Simulation summary

InNiRhCd (F$\bar{4}$3m, cubic) was studied in MS-B86bl, where its atomic volume equals 15.8 A^3/atom. Within DFT (PBEsol), HgCuAgGeSe$_{4}$ (I$\bar{4}$, tetragonal) is found to have an atomic volume of 24.2 A^3/atom. CaZn4 (I4/mmm) was studied in PET-MAD-S 1.6 (machine-learned potential) (remark: doubtful: it relaxed to a cell whose proportions differ from the given one's by over 8%), where its atomic volume equals 18.4 A^3/atom. Al$_{2}$Ag$_{2}$Se$_{3}$S (C2, monoclinic) was studied in DFT (PBEsol), where its atomic volume equals 23.1 A^3/atom. MgThI2Br4 (C2/m) was studied in DFT-LDA, where its atomic volume equals 34.5 A^3/atom. Within DFT (PBEsol), Co$_{4}$YMg (F$\bar{4}$3m, cubic) is found to have an atomic volume of 13.8 A^3/atom. rhombohedral Ca3SiO5 (R3m) (-1.2% biaxial strain in the (10-10) plane) was studied in r2SCAN meta-GGA, where its atomic volume equals 13.4 A^3/atom. In experiments on unstrained Ca3SiO5 (R3m), the volume is 13.10 Å³/atom (diffraction). rutile-type CaCl$_{2}$ was studied in DFT (PBEsol), where its atomic volume equals 27.8 A^3/atom. When CaCl2 (Pnnm) is measured, the volume is 28.09 Å³/atom (diffraction). Ca2H2O2ClBr (P3m1) was studied in SevenNet-0 (machine-learned potential), where its atomic volume equals 17.2 A^3/atom. LaFBr2 (P63/mmc) (+1.5% uniaxial strain along [11-20]) was studied in PET-MAD-S 1.6+D3(BJ) (machine-learned potential), where its atomic volume equals 26.8 A^3/atom. Ge$_{7}$Si$_{9}$ (P3m1, trigonal) was studied in N12, where its atomic volume equals 20.6 A^3/atom. HfCa$_{4}$Ba$_{2}$O$_{8}$ (I4/mmm, tetragonal) was studied in DFT-LDA, where its atomic volume equals 16.3 A^3/atom. Within DFT (PBEsol), In2NAs (P3m1) is found to have an atomic volume of 21.2 A^3/atom. Within HSE06 hybrid DFT, Al$_{4}$Zr$_{3}$Hf (Cm, monoclinic) is found to have an atomic volume of 19.3 A^3/atom. Within LAK, Mg$_{3}$LiTlO$_{4}$ (Cm, monoclinic) is found to have an atomic volume of 12.9 A^3/atom. Within DFT-LDA, NaIBr$_{2}$ (R$\bar{3}$m, rhombohedral) is found to have an atomic volume of 33.8 A^3/atom.